Calculated properties

compound & symmetry & lab value & method & mean atomic volume [Å^3/atom] \\
\hline
intermetallic CoNiZnSn & P4mm & - & PBE & 13.9 \\
vacancy-ordered double perovskite Rb2ZrCl6 & Fm-3m & volume = 29.29 Å³/atom (diffraction) & SevenNet-0 (machine-learned potential) & 31.6 \\